DFT results

tetradymite-type Sb₂SeTe₂ in R3̄m was studied in PET-MAD-S 1.6+D3(BJ) (machine-learned potential), where its volume equals 31.1 Å³/atom. Experimentally, it has a volume of 30.32 Å³/atom (302 K, diffraction).
Within PBEsol, a substitutional Cd impurity at the Al site in AlSc in R3̄m (1-in-16 doping, with +4.5% equibiaxial strain parallel to (111)) is found to have a density of states within about 0.4 eV of the Fermi level of 0.602 states/eV per atom.
Within PET-MAD-S 1.6 (machine-learned potential), the (100) surface of D023 ZrAl3 in I4/mmm (4.0 Å film) is found to have a surface energy of 1.71 J/m2.
The (100) surface of ZrTi4N5 in C2/m (17.5 Å film) was studied in PET-MAD-S 1.6 (machine-learned potential), where its surface energy equals 2.80 J/m2.
Within PBEsol, Cs₂H₂SeSO₈ in Pc is found to have a volume of 16.9 Å³/atom.
A 2D sheet of 4H-tin(IV) selenide in P6₃mc (thickness 1 layer) was studied in LDA, where its ionization energy equals 6.26 eV.
ZrPtSi2 in Pmn21 was studied in PBEsol, where its density of states within about 0.4 eV of the Fermi level equals 0.330 states/eV per atom.
Within r2SCAN, the Zn₄S₃Te(112̄0) surface in P3m1 (t_film = 3.9 Å) is found to have a calculated smallest direct gap of 3.402 eV.